Simulation summary

GFN1-xTB (tight binding) gives WMo3Se7Te [P1] a calculated widest gap near the Fermi level of 0.973 eV and a calculated gap between filled and empty levels of 0.973 eV. SCAN predicts that a neutral gallium-on-phosphorus antisite defect (Ga$_{P}$) (site 3 of 4) in InGa$_{3}$P$_{4}$ [No. 160] (32 atoms/cell) has a calculated widest gap near the Fermi level of 0.624 eV and a calculated gap between filled and empty levels of 0.000 eV. DFT-PBE predicts that gallium on the germanium site (Ga$_{Ge}$) (site 5 of 5) in Ge$_{5}$SiN$_{8}$ [No. 6] (site fraction 1/10) has a calculated widest gap near the Fermi level of 2.302 eV and a calculated gap between filled and empty levels of 0.000 eV. DFT-PBEsol gives HgZn3S4 [P3m1] (under +0.75% of biaxial strain in the (0001) plane (on the ordered crystal's own axes)) a calculated widest gap near the Fermi level of 0.675 eV and a calculated gap between filled and empty levels of 0.675 eV. DFT-PBE gives neutral interstitial yttrium (Y$_{i}$) in Y$_{2}$ScInN$_{4}$ [No. 160] (32 atoms/cell) a calculated widest gap near the Fermi level of 0.266 eV and a calculated gap between filled and empty levels of 0.000 eV. DFT-PBE predicts that a Te dopant on a Br site (5-fold site) in tetragonal CsAuBr3 perovskite (1 of 18 replaced) has a calculated widest gap near the Fermi level of 0.974 eV and a calculated gap between filled and empty levels of 0.000 eV. As measured, undoped CsAuBr3 (distorted perovskite, I4/mmm) has an optical gap of 1.6 eV (optical reflectivity). HSE06@PBE gives Ge$_{2}$SiN$_{4}$ [No. 122] a calculated widest gap near the Fermi level of 4.144 eV and a calculated gap between filled and empty levels of 4.144 eV. HSE06@PBE predicts that carbon on the nitrogen site (C$_{N}$) (site 1 of 2) in phenacite-type Ge$_{3}$N$_{4}$ (site fraction 1/16) (remark: doubtful) has a calculated widest gap near the Fermi level of 2.055 eV. AM05 predicts that InAl$_{2}$N$_{3}$ [No. 8] has a calculated widest gap near the Fermi level of 1.819 eV and a calculated gap between filled and empty levels of 1.819 eV. DFT-PBEsol predicts that a neutral O vacancy in ZnCdC2O6 [R-3] (40-atom cell) has a calculated widest gap near the Fermi level of 2.920 eV and a calculated gap between filled and empty levels of 2.920 eV. DFT-PBE predicts that a neutral aluminum-site vacancy (VAl) (site 1 of 2) in Al2GaInN4 [#82] (32 atoms per supercell) has a calculated widest gap near the Fermi level of 0.656 eV and a calculated gap between filled and empty levels of 0.246 eV. HSE06@PBE gives neutral interstitial oxygen (O$_{i}$) in SiO$_{2}$ [No. 5] (24 atoms/cell) a calculated widest gap near the Fermi level of 7.101 eV and a calculated gap between filled and empty levels of 7.101 eV. As measured, undoped SiO2 (phase not stated) has a band gap of 9.0 eV (300 K). HSE06@PBE predicts that the neutral oxygen vacancy (V$_{O}$) (site 4 of 6) in MgZn$_{2}$O$_{3}$ [No. 156] (36 atoms/cell) has a calculated widest gap near the Fermi level of 2.557 eV and a calculated gap between filled and empty levels of 2.557 eV. Experimentally, MgZn2O3 (alloy, P63mc) has a band gap of 3.99 eV (film, optical transmission). PBEsol+D3 predicts that iodine on the sulfur site (I$_{S}$) in demicheleite-(Br) (BiSBr) [No. 62] (site fraction 1/8) has a calculated widest gap near the Fermi level of 1.671 eV and a calculated gap between filled and empty levels of 0.000 eV. Experiment gives undoped BiSBr (SbSI type, Pnma) a band gap of 1.88 eV. HSE06+D3(BJ) predicts that In$_{2}$Ga$_{2}$Se$_{3}$Te [No. 156] has a calculated widest gap near the Fermi level of 0.589 eV and a calculated gap between filled and empty levels of 0.589 eV. DFT-r2SCAN predicts that the neutral zinc vacancy (V$_{Zn}$) in MgZnO$_{2}$ [No. 166] (28 atoms/cell) has a calculated widest gap near the Fermi level of 3.606 eV and a calculated gap between filled and empty levels of 0.000 eV. Measurements on Mg0.5Zn0.5O (alloy) find a band gap of 4.5 eV (film). DFT (LDA) predicts that lanthanum on the barium site (La$_{Ba}$) in rocksalt BaS (25% La substitution) has a calculated widest gap near the Fermi level of 1.376 eV and a calculated gap between filled and empty levels of 0.000 eV. As measured, undoped BaS (Fm-3m) has a band gap of 4.0 eV. DFT-r2SCAN gives MgZnSSe [P3m1] a calculated widest gap near the Fermi level of 2.515 eV and a calculated gap between filled and empty levels of 2.515 eV. DFT (LDA) gives the neutral bromine vacancy (V$_{Br}$) (next to 3 Li) in LiSbBr$_{4}$ [No. 166] (24 atoms/cell) (remark: doubtful: the moment doesn't fit the electron count, so bands are partly filled on this k-mesh) a calculated widest gap near the Fermi level of 0.917 eV and a calculated gap between filled and empty levels of 0.000 eV. DFT-PBEsol predicts that a neutral Mg vacancy (6-fold site) in Mg3Al2N4 [C2/c] (36-atom cell) (remark: doubtful: the moment doesn't fit the electron count, so bands are partly filled on this k-mesh) has a calculated widest gap near the Fermi level of 2.822 eV and a calculated gap between filled and empty levels of 0.000 eV. HSE03 predicts that Ge$_{2}$Sc$_{2}$Te$_{5}$ [No. 164] has a calculated widest gap near the Fermi level of 0.980 eV and a calculated gap between filled and empty levels of 0.980 eV. HSE06@PBE predicts that CdSiMoO$_{6}$ [No. 149] has a calculated widest gap near the Fermi level of 3.639 eV and a calculated gap between filled and empty levels of 3.639 eV. PBE0@PBE predicts that the neutral sulfur vacancy (V$_{S}$) in Sr$_{4}$Se$_{3}$S [No. 221] (32 atoms/cell) has a calculated widest gap near the Fermi level of 2.526 eV and a calculated gap between filled and empty levels of 1.221 eV. r²SCAN+rVV10 predicts that a neutral Mo vacancy in WMoS2Se2 [P-6m2] (24-atom cell) has a calculated widest gap near the Fermi level of 0.273 eV and a calculated gap between filled and empty levels of 0.000 eV. As measured, WMoS2Se2 (alloy, P63/mmc) has an optical gap of 1.74 eV (nanostructure, UV-Vis absorbance). rev-vdW-DF2 gives a neutral Mo vacancy in 3R-MoS2 [R3m] (under -1% of biaxial strain in the (0001) plane, 36-atom cell) a calculated widest gap near the Fermi level of 0.581 eV and a calculated gap between filled and empty levels of 0.000 eV. DFT-PBE gives Ta substituting for Nb in Au3NbSe3S [R3m] (1 in 4) a calculated widest gap near the Fermi level of 0.398 eV and a calculated gap between filled and empty levels of 0.398 eV. PBE+D3(BJ) gives Ga$_{5}$Al$_{3}$Se$_{8}$ [No. 156] a calculated widest gap near the Fermi level of 1.014 eV and a calculated gap between filled and empty levels of 1.014 eV. DFT-PBE gives Y$_{2}$GeSiO$_{7}$ [No. 8] a calculated widest gap near the Fermi level of 4.574 eV and a calculated gap between filled and empty levels of 4.574 eV. DFT-PBE predicts that tungsten on the niobium site (W$_{Nb}$) in NbCoPb [No. 216] (site fraction 1/8) has a calculated widest gap near the Fermi level of 0.936 eV and a calculated gap between filled and empty levels of 0.000 eV. DFT-HSE06 gives P substituting for O (next to 1 W) in MoWO6 [P4mm] (under +1.5% of biaxial strain in the (001) plane, 4.17% P) (remark: doubtful: the moment doesn't fit the electron count, so bands are partly filled on this k-mesh) a calculated widest gap near the Fermi level of 0.382 eV, a calculated gap between filled and empty levels of 0.000 eV, a net spin moment of the cell of 1.5 μB and a largest spin moment on one atom of 0.750 μB. DFT-r2SCAN gives gallium on the silicon site (Ga$_{Si}$) (site 2 of 2) in LuSi$_{2}$NbO$_{8}$ [No. 119] (site fraction 1/6) a calculated widest gap near the Fermi level of 3.147 eV and a calculated gap between filled and empty levels of 0.000 eV. DFT-PBEsol gives In$_{2}$GaAlO$_{6}$ [No. 1] a calculated widest gap near the Fermi level of 1.407 eV and a calculated gap between filled and empty levels of 1.407 eV.